Task: estimate the PET-OMat-S (machine-learned potential) result for Cu3AsSe4 [#215] (-1% uniaxial strain along [001]).
Answer: atomic volume 22.1 Å³ per atom

When BaGe5 (Imma) is measured, the volume is 23.24 Å³/atom (293 K, diffraction).
Q: What does HSE06 give for BaGe5 [#191]?
A: The atomic volume is 22.7 Å³ per atom.

As measured, Ba2P2O7 (Pnma) has a volume of 16.33 Å³/atom (298 K, diffraction).
Q: What does r2SCAN give for Ba2P2O7 [#12]?
A: The atomic volume is 16.6 Å³ per atom.

Task: estimate the PET-OMat-S (machine-learned potential) result for VTi2HfO8 [#21].
Answer: atomic volume 12.3 Å³ per atom

Task: estimate the PET-OMat-S (machine-learned potential) result for ordered MgS0.125Se0.875 [#156] (-4.5% biaxial strain in the (0001) plane).
Answer: atomic volume 25.1 Å³ per atom

In the lab, unstrained SnO2 (P42/mnm) shows a volume of 11.91 Å³/atom (diffraction).
Q: What does r2SCAN give for SnO2 [Fd-3m] (-1.2% uniaxial strain along [110])?
A: The atomic volume is 14.8 Å³ per atom.

Q: What does HSE06 give for Ba5AuZn4 [P4/mmm]?
A: The atomic volume is 34.6 Å³ per atom.

Q: What does r2SCAN give for InCoSc3 [#194] (-0.8% uniaxial strain along [1-100])?
A: The atomic volume is 20.9 Å³ per atom.

Q: What does PBEsol give for Ge5Se7 [#12] (+3% uniaxial strain along [100])?
A: The atomic volume is 22.2 Å³ per atom.

Task: estimate the r2SCAN result for Sr2Ni6Sn [C2/m].
Answer: atomic volume 16.8 Å³ per atom

Q: What does PBEsol give for AgCo2Nb [#221]?
A: The atomic volume is 13.5 Å³ per atom.

Task: estimate the HSEsol result for Zr2HfN3 [#11].
Answer: atomic volume 11.6 Å³ per atom

Q: What does r2SCAN give for LuCuO2 [R-3m]?
A: The atomic volume is 14.5 Å³ per atom.

Q: What does PET-OMat-S (machine-learned potential) give for ZnIr2Hf2 [#127]?
A: The atomic volume is 18.3 Å³ per atom.

As measured, NbNaS2 (P63/mmc) has a volume of 17.81 Å³/atom (diffraction).
Q: What does r2SCANh+SOC give for NbNaS2 [#187]?
A: The atomic volume is 17.9 Å³ per atom.

Q: What does MACE-MPA-0 (machine-learned potential) give for Sr2In6Sn [P-3m1]?
A: The atomic volume is 29.9 Å³ per atom.

As measured, unstrained Li2SiO3 (Cmc21) has a volume of 9.84 Å³/atom (diffraction).
Task: estimate the PET-MAD-S 1.6+D3(BJ) (machine-learned potential) result for Li2SiO3 [#36] (+3.6% uniaxial strain along [010]).
Answer: atomic volume 9.7 Å³ per atom

Q: What does r2SCAN+D3(BJ) give for C18H4Br4N4S4 [#2] (at 2 GPa) (remark: doubtful: the cell isn't fully relaxed)?
A: The atomic volume is 12.9 Å³ per atom.

Q: What does PBEsol give for ordered Sn0.75Ge0.25O2 [#47] (+0.5% biaxial strain in the (010) plane)?
A: The atomic volume is 11.6 Å³ per atom.

Q: What does PBEsol give for Hf2Ir2CoNiAl2 [P-4m2] (-1% uniaxial strain along [100])?
A: The atomic volume is 14.5 Å³ per atom.

Task: estimate the HSE06 result for CuBC4N4 [#215] (-1% biaxial strain in the (110) plane).
Answer: atomic volume 16.0 Å³ per atom

Task: estimate the r2SCAN result for Ni2ZnLu2 [#71] (-3% uniaxial strain along [100]).
Answer: atomic volume 17.0 Å³ per atom

Task: estimate the HISS result for Sn2ZnLu [#129].
Answer: atomic volume 22.3 Å³ per atom

Q: What does r2SCAN give for CoBa4 [#221]?
A: The atomic volume is 48.1 Å³ per atom.

Task: estimate the PET-OMat-S (machine-learned potential) result for Co4Ir [#12] (-2.4% uniaxial strain along [100]).
Answer: atomic volume 11.6 Å³ per atom

Task: estimate the r2SCAN+D3(BJ)-ATM result for Mg3N2 [P-3m1].
Answer: atomic volume 11.3 Å³ per atom

Task: estimate the PET-OMat-S+D3(BJ) (machine-learned potential) result for Ag2CeK2S4 [#12] (-4.5% uniaxial strain along [001]).
Answer: atomic volume 23.1 Å³ per atom

Q: What does PET-MAD-S 1.6 (machine-learned potential) give for Nb2MoAu2 [I4/mmm]?
A: The atomic volume is 17.2 Å³ per atom.

Task: estimate the vdW-DF-C09 result for Ti2PtSe6 [C2/m] (at 6 GPa).
Answer: atomic volume 19.7 Å³ per atom

Experimentally, unstrained CrN (Fm-3m) has a volume of 8.92 Å³/atom (diffraction).
Q: What does MACE-MPA-0 (machine-learned potential) give for CrN [I4/mmm] (-1% uniaxial strain along [100])?
A: The atomic volume is 8.6 Å³ per atom.

Q: What does rev-vdW-DF2 give for W3ZrS5Te3 [#156]?
A: The atomic volume is 21.1 Å³ per atom.

Task: estimate the LDA result for B20 CoSi [P213] (-1% uniaxial strain along [111]).
Answer: atomic volume 10.3 Å³ per atom